[r2SCAN] IrCuAl₆ in P-6m2, No. 187: enthalpy of formation = -0.3 eV per atom
[r2SCAN] orthorhombic dinickel germanide, under +2.25% shear between [010] and [001] (remark: doubtful: the average over energy may be far from the value at the Fermi level itself, and can even change the other way): electronic density of states near the Fermi level (within about 0.4 eV) = 0.462 states/eV per atom
[PBEsol] Pb₂O₃ (lead sesquioxide) in P2₁/c, No. 14, uniaxial [100] strain of +2.4%: distance from oxygen to the furthest atom in its first coordination sphere = 2.478 Å, avg. transverse strain εT = -0.616 %
[r2SCAN] YScO₃ (yttrium scandate) in P6₃/mmc, No. 194: enthalpy of formation = -3.9 eV per atom
[PBEsol] ZrPtSi2 in Pmn21, +3% biaxial strain in the (001) plane: lattice parameter a = 4.186 Å, b = 5.923 Å, lattice parameter c = 5.165 Å, density = 8.881 g cm⁻³, average nearest-neighbor distance = 2.607 Å, shortest Zr–neighbor distance in the first coordination shell = 2.710 Å
[PBEsol] Y₃AlO₆ in R3, No. 146: bulk modulus = 153 GPa
[B3LYP] GeO₂ (germanium dioxide) in P6₄22, No. 181, cell parameters taken from TiO₂: calculated bandgap = 3.5 eV [measured: unstrained GeO2 (rutile, P42/mnm): band gap 4.68 eV]
[PBEsol] ScIn₃O₆ in Cm, No. 8: static dielectric constant ε0 = 18
[PBEsol] SnPtTe₄, nanosheet, biaxial in-plane strain ε = +2.4%: average nearest-neighbor distance = 2.741 Å, thickness between the outermost atoms = 3.205 Å, shortest Pt–neighbor distance in the first coordination shell = 2.701 Å, distance from platinum to the furthest atom in its first coordination sphere = 2.702 Å
[PET-OMat-S (machine-learned potential)] SnSiO4 in P21, at 7.5 GPa: average volume per atom = 12 A^3/atom
[PBEsol+D3] CO₂ (carbon dioxide) in C2/c, No. 15: hole effective mass mh* harmonically averaged over directions = 1.957 m₀
[rVV10] W2MoTe6 in P3m1: calculated bandgap = 0.8 eV
[SevenNet-l3i5 (machine-learned potential)] Co9Pt2Pd in P4/mmm: average volume per atom = 12 A^3/atom
[PBEsol] Rb2CsScF6 in I4/m: calculated bandgap = 6.1 eV
[PBEsol] ordered Ta₀.₅Nb₀.₅Ru in Pmmm, No. 47: average volume per atom = 16 A^3/atom
[PBE] PtNiAgCu₅ in Pmm2, No. 25: enthalpy of formation = 0.0 eV per atom
[PBEsol] Al₆PAs₅ in P3m1, No. 156 (remark: without LO-TO splitting): top zone-centre optical mode = 436 cm⁻¹
[r2SCAN] alpha-thallium: average volume per atom = 30 A^3/atom [measured: volume 28.57 Å³/atom (297 K, diffraction)]
[GFN1-xTB (tight binding)] ordered Ge₀.₈Si₀.₂ in I-4m2, No. 119: minimum optical phonon frequency ω_min at the Γ point (imaginary modes negative) = 53.13 cm⁻¹
[PBEsol] SrCeAlO₄ in I4mm, No. 107: average volume per atom = 12 A^3/atom
[PBE] ordered Zn₂Ge₀.₅Si₀.₅O₄ in I-4, No. 82: minimum optical phonon frequency ω_min at the Γ point (imaginary modes negative) = 95.73 cm⁻¹
[MACE-MPA-0 (machine-learned potential)] Ag₃Pd₃Sb₂ in I-4m2, No. 119: elastic tensor component C44 = 27.56 GPa
[PBE+D3(BJ)] Ti2Cl3I3 in Amm2, +1% uniaxial strain along [100], other dimensions held: largest local spin magnetic moment μ_spin = 0.136 μ_B, E_strained − E_unstrained = 0.225 meV atom⁻¹, longitudinal stress in uniaxial tension (+) or compression (−) = 0.569 GPa
[PBEsol] Ti4PdPt3Sn4 in P-43m, on the lattice of Ti4PdPt3Ge4 (remark: without LO-TO splitting): top zone-centre optical mode = 316 cm⁻¹
[LDA] Cd₂InVO₆ in C2/m, No. 12 (remark: doubtful: it includes the strain energy of another functional's geometry): enthalpy of formation = -1.8 eV per atom
[PBEsol] ordered Ga₀.₂₅Al₀.₇₅As in P-3m1, No. 164, -1.2% isotropic strain within the (11-20) plane: average volume per atom = 18 A^3/atom
[PBE+U] Rb3MnCo2F9 in P63/mmc: largest local spin magnetic moment μ_spin = 4.690 μ_B
[LDA] As₄SSe₃I₄ in Pm, No. 6 (remark: doubtful: it includes the strain energy of another functional's geometry): enthalpy of formation = -0.4 eV per atom
[PBEsol] Ge₃Hf₃N₈ in P-6, No. 174, +1% isotropic strain within the (0001) plane: perpendicular strain ε⊥ along the (0001) normal = -0.601 %
[r2SCAN] Sn₃SiGe₂N₆ in C2/m, No. 12: avg. NN distance at the Sn site (6 neighbors) = 2.711 Å
[PBE] naquite (iron monosilicide): average volume per atom = 11 A^3/atom
[HSE06@PBE] GeBiSbS₄, nanosheet, biaxial in-plane strain ε = +0.5%: calculated lowest direct bandgap = 1.340 eV